Task: estimate the SCAN+rVV10 result for cubic GeIrTa (F4̄3m, no. 216) ((110)-plane biaxial strain: -2%).
Answer: E_strain 17.89 meV per atom and direction-averaged in-plane stress σ_ip (positive for tension) -8.780 GPa

Q: What does rVV10 give for monoclinic I₄LiY (C2/m, no. 12)?
A: The formation energy is -1.7 eV atom⁻¹.

Task: estimate the optB88-vdW result for cubic Cu₃Hf (Pm3̄m, no. 221) (constrained to the VCu₃ lattice).
Answer: lowest optical-branch frequency at the BZ center (negative for an imaginary mode) 83.83 1/cm

Task: estimate the r²SCAN result for cubic Co₄HfRh (F4̄3m, no. 216) (constrained to the NbRhCo₄ lattice).
Answer: avg. NN distance r_NN 2.495 Å and Hf-site bond length averaged over the 16 nearest neighbours 2.797 Å

Task: estimate the GGA-PBEsol result for tetragonal MoRuTi₂ (P4/mmm, no. 123).
Answer: calculated E_g 0.0 eV

Task: estimate the r²SCAN+rVV10 result for tetragonal Au₂Ti (I4/mmm, no. 139).
Answer: magnetization M 0.2 μ_B/atom

Q: What does SCAN give for SbRh3 (Pm-3m) (-2.4% biaxial strain in the (001) plane)?
A: The V/N is 15 Å³ per atom.

Task: estimate the AM05 result for monoclinic AgKS₂Zn (P2/c, no. 13).
Answer: calculated E_g 1.8 eV

Task: estimate the MACE-MPA-0 (machine-learned potential) result for monoclinic GaInN₃Sc (P2/m, no. 10).
Answer: formation energy -0.5 eV atom⁻¹

Q: What does SevenNet-l3i5 (machine-learned potential) give for trigonal ordered Sc₀.₅In₀.₂₅Al₀.₂₅N (P3m1, no. 156) (constrained to the Sc₂GaAlN₄ lattice)?
A: The lowest optical-branch frequency at the BZ center (negative for an imaginary mode) is 68.40 1/cm.

Task: estimate the r²SCAN result for monoclinic MgRb₂Se₄Zn₂ (C2/m, no. 12).
Answer: ⟨ε_∞⟩ 4.714 and long-wavelength refractive index n_∞ averaged over polarisation directions 2.171

Task: estimate the r²SCAN result for monoclinic CGePb₄ (Cm, no. 8).
Answer: lowest optical-branch frequency at the BZ center (negative for an imaginary mode) 14.63 1/cm

Q: What does PET-MAD-S 1.6 (machine-learned potential) give for orthorhombic ordered Hg₀.₈Zn₀.₂S₀.₈Te₀.₂ (Imm2, no. 44)?
A: The lowest optical-branch frequency at the BZ center (negative for an imaginary mode) is 12.76 1/cm.

Q: What does r²SCAN+rVV10 give for monoclinic HfPt₂Se₈Sn (P2/m, no. 10) (-1.2% uniaxial deformation along [100])?
A: The calculated direct band gap is 1.024 eV.

Q: What does GGA-PBEsol give for Al3P2As (I-4m2) (at 2 GPa) (remark: without LO-TO splitting)?
A: The highest phonon wavenumber at q = 0 (without LO–TO splitting) is 446 1/cm.

Task: estimate the rev-vdW-DF2 result for CaCuO2 (P4/mmm) (-1% uniaxial strain along [100]).
Answer: V/N 12 Å³ per atom

Task: estimate the HSE result for TaNi6Sn (P4/mmm) (+2% biaxial strain in the (110) plane) (remark: without LO-TO splitting).
Answer: highest phonon wavenumber at q = 0 (without LO–TO splitting) 253 1/cm

Task: estimate the HSE result for tetragonal AgGaW (P4/nmm, no. 129).
Answer: V/N 16 Å³ per atom

Q: What does TM give for ZrNbAs2 (P63mc)?
A: The average DOS within approximately ±0.2 eV of the Fermi level is 0.536 states/eV per atom.

In experiments on unstrained Fe2CoSi (F-43m), the saturation moment per atom is 1.22 μB (polycrystal, 5 K, SQUID magnetometry at 5 T).
Q: What does SCAN+rVV10 give for inverse Heusler Fe2CoSi (F-43m) (-0.75% biaxial strain in the (001) plane)?
A: The magnetization M is 1.3 μ_B/atom.

Task: estimate the LDA result for Hf3NbCN3 (Pm-3m).
Answer: bulk elastic modulus 308 GPa

Q: What does M06-SX give for CsInBr2 (R-3m)?
A: The calculated direct band gap is 3.762 eV.

Q: What does GGA-PBEsol give for RuNi2Ag (R-3m) (remark: without LO-TO splitting)?
A: The highest phonon wavenumber at q = 0 (without LO–TO splitting) is 265 1/cm.

Experimentally, AgGaSe2 (I-42d) has a band gap of 1.83 eV (direct).
Task: estimate the HSE result for chalcopyrite AGSe (I4̄2d, no. 122).
Answer: calculated direct band gap 1.407 eV

Q: What does GGA-PBEsol give for monoclinic BaCs₂SSe₃Zn₂ (Cm, no. 8)?
A: The polycrystalline shear modulus in the Voigt-Reuss-Hill approximation is 12.13 GPa, the Hill Young's modulus E_H is 29.71 GPa, the Poisson's ratio from the Hill-averaged bulk and shear moduli is 0.225, the polycrystalline P-wave velocity is 2.697 km s⁻¹ and the transverse acoustic velocity v_T in polycrystalline form is 1.607 km s⁻¹.

Q: What does r²SCAN give for LaNiSiN (P4/nmm)?
A: The single-crystal elastic constant C33 is 282.7 GPa, the single-crystal elastic constant C44 is 81.02 GPa, the Poisson's ratio from the Hill-averaged bulk and shear moduli is 0.290, the polycrystalline P-wave velocity is 6.124 km s⁻¹, the transverse acoustic velocity v_T in polycrystalline form is 3.331 km s⁻¹ and the θ_D from elastic constants is 446.4 K.

Task: estimate the rVV10 result for rhombohedral GaH₆Y (R3̄m, no. 166).
Answer: V/N 9 Å³ per atom

Q: What does EAM (force field) give for cubic Fe₂Pd (Fd3̄m, no. 227)?
A: The V/N is 13 Å³ per atom.

Q: What does r²SCAN give for cubic AgAuCaLa (F4̄3m, no. 216)?
A: The crystallographic density D_x is 7.843 g cm⁻³, the avg. NN distance r_NN is 3.216 Å, the lattice parameter along the a axis is 7.428 Å and the La-site bond length averaged over the 8 nearest neighbours is 3.216 Å.

Task: estimate the HSE result for rhombohedral Cd₃Pb₂STe₄ (R3m, no. 160).
Answer: formation energy -0.5 eV atom⁻¹

Q: What does r²SCAN give for tetragonal LuO₂SSc (P4mm, no. 99)?
A: The static relative permittivity is 15.

Task: estimate the GGA-PBEsol result for orthorhombic GeMoNi (Pnma, no. 62).
Answer: lowest optical-branch frequency at the BZ center (negative for an imaginary mode) 83.55 1/cm